Simulation summary

Task: estimate the PET-OMAD-S (machine-learned potential) result for Ga3V3N8 (space group P-6).
Answer: bulk modulus 157 GPa

Q: What does PET-OMat-S (machine-learned potential) give for InAl2P2As (space group I-4m2) (at the lattice parameters of InGa2P2As)?
A: The bulk modulus is 67 GPa.

Task: estimate the SevenNet-0 (machine-learned potential) result for BaSrHfTiO6 (space group P4/nmm).
Answer: bulk modulus 162 GPa

Q: What does MACE-MPA-0 (machine-learned potential) give for Ni2PI (space group P3m1) (remark: doubtful: it relaxed to a cell whose proportions differ from the given one's by over 8%)?
A: The bulk modulus is 24 GPa.

Task: estimate the r²SCAN result for GaAl3As3Sb (space group R3m).
Answer: bulk modulus 68 GPa

Task: estimate the PET-MAD-S 1.6 (machine-learned potential) result for WMo5N6 (space group C2/m).
Answer: bulk modulus 298 GPa

Q: What does PET-MAD-S 1.6 (machine-learned potential) give for HfVMoSi6 (space group P2)?
A: The bulk modulus is 162 GPa.

As measured, Al (Fm-3m) has a bulk modulus of 75 GPa (293 K).
Q: What does r²SCAN give for Al (space group Fm-3m)?
A: The bulk modulus is 93 GPa.

Task: estimate the SevenNet-l3i5 (machine-learned potential) result for NbTaSi4 (space group Amm2).
Answer: bulk modulus 173 GPa

As measured, HgS (P3221) has a bulk modulus of 19.4 GPa (cinnabar, diamond-anvil powder XRD).
Task: estimate the PBEsol result for cinnabar (mercury sulfide).
Answer: bulk modulus 23 GPa

Task: estimate the PBEsol result for Al4PAs3 (space group Pm).
Answer: bulk modulus 76 GPa

In experiments on Bi (R-3m), the bulk modulus is 31.3 GPa (293 K).
Q: What does LDA give for simple cubic Bi (space group Pm-3m)?
A: The bulk modulus is 55 GPa.

Task: estimate the PBE result for YSc2N3 (space group P-3m1).
Answer: bulk modulus 181 GPa

Task: estimate the SevenNet-0 (machine-learned potential) result for Ni3Ag3Sn2 (space group Pmm2).
Answer: bulk modulus 98 GPa

Q: What does PET-OMat-S (machine-learned potential) give for barium indium niobate (space group P4/mmm)?
A: The bulk modulus is 130 GPa.

In experiments on Sn (Fd-3m), the bulk modulus is 43 GPa (diamond cubic (alpha)).
Q: What does rSCAN give for α-Sn (space group Fd-3m)?
A: The bulk modulus is 43 GPa.

In experiments on Fe (Fm-3m), the bulk modulus is 127 GPa (fcc, zero-pressure term of linear pressure fit, synchrotron X-ray diffraction).
Q: What does PET-OMat-S (machine-learned potential) give for fcc iron (remark: not the ground state)?
A: The bulk modulus is 106 GPa.

Q: What does r²SCAN give for B2 RhIn?
A: The bulk modulus is 172 GPa.

Q: What does PET-OMAD-S (machine-learned potential) give for Au6SnGe (space group Pmm2)?
A: The bulk modulus is 126 GPa.

Task: estimate the PBE result for B1 scandium arsenide.
Answer: bulk modulus 86 GPa

Q: What does PET-OMat-S (machine-learned potential) give for Ti6GaPb (space group P-6m2)?
A: The bulk modulus is 112 GPa.

Task: estimate the PET-MAD-S 1.6 (machine-learned potential) result for In3Ga4As7 (space group R3m).
Answer: bulk modulus 59 GPa

Task: estimate the SevenNet-0 (machine-learned potential) result for CuAgInGaO4 (space group P3m1).
Answer: bulk modulus 129 GPa

Q: What does SevenNet-0 (machine-learned potential) give for PtPb2 (space group P31m)?
A: The bulk modulus is 32 GPa.